{"formula": "Ge5Si3", "sg": "Pmm2, orthorhombic", "xc": "GFN1-xTB (tight binding)", "volume per atom [Å^3/atom]": 23}
{"formula": "Li7BiO6", "sg": "R3, rhombohedral", "case": "constrained to the Li7NbO6 lattice", "xc": "PET-OMAD-S (machine-learned potential)", "bulk modulus [GPa]": 110}
{"formula": "W2MoSi6", "sg": "C222, orthorhombic", "case": "ε_biax = -1% in the (010) plane", "xc": "PBEsol", "elastic strain energy [meV/atom]": 4.570, "average in-plane stress (tensile positive) [GPa]": -5.487}
{"formula": "Hf2Sn2S7Se", "sg": "Cm, monoclinic", "xc": "PBE", "remark": "doubtful: it includes the strain energy of another functional's geometry", "ΔEf [eV atom⁻¹]": -0.9}
{"formula": "Mg2GeSiO6", "sg": "R3", "xc": "MACE-MPA-0 (machine-learned potential)", "remark": "without LO-TO splitting", "highest Γ-point phonon frequency [1/cm]": 712}
{"formula": "Ge2COS", "sg": "Cc, monoclinic", "xc": "MACE-MPA-0 (machine-learned potential)", "bulk modulus [GPa]": 43}
{"formula": "half-Heusler lithium zinc arsenide", "xc": "GW (G0W0 from PBE)", "computed energy gap [eV]": 1.2, "observed": "band gap = 1.51 eV"}
{"formula": "Ge7C", "sg": "Pmn2_1, orthorhombic", "xc": "PBEsol", "Debye temperature ΘD from the average sound velocity [K]": 369.8}
{"formula": "Bi2FeAlO6", "sg": "P4/mmm", "case": "at 4.5 GPa", "xc": "PBEsol", "DOS within ~0.2 eV of EF [states/eV per atom]": 0.294, "spin polarization near the Fermi level [%]": -59.12}
{"formula": "CoNi", "sg": "P2/m, monoclinic", "xc": "r2SCAN", "remark": "doubtful: it includes the strain energy of another functional's geometry", "ΔEf [eV atom⁻¹]": 0.0}
{"formula": "CaCdSi2O6", "sg": "C2/c, monoclinic", "xc": "PBE+D3(BJ)", "ΔEf [eV atom⁻¹]": -2.7}
{"formula": "PbGe", "sg": "P6_3mc, hexagonal", "case": "constrained to the SnGe lattice", "xc": "PBEsol", "average nearest-neighbor distance [Å]": 2.644, "mean distance between the lead site and the 4 closest atoms [Å]": 2.646}
{"formula": "CuGaSeTe", "sg": "P3m1", "xc": "PBEsol+D3(BJ)", "remark": "doubtful: it includes the strain energy of another functional's geometry", "ΔEf [eV atom⁻¹]": 0.0}
{"formula": "Ge2SSe", "case": "2D sheet, +2% in-plane uniaxial strain perpendicular to the shortest lattice vector", "xc": "PBE", "CBM depth below vacuum [eV]": 3.6}
{"formula": "Ti5Se4", "sg": "I4/m, tetragonal", "case": "ε_biax = -1.5% in the (001) plane", "xc": "PBE", "volume per atom [Å^3/atom]": 18}
{"formula": "copper (Cu)", "xc": "LDA", "volume per atom [Å^3/atom]": 11, "observed": "volume = 11.79 Å³/atom (293 K, diffraction)"}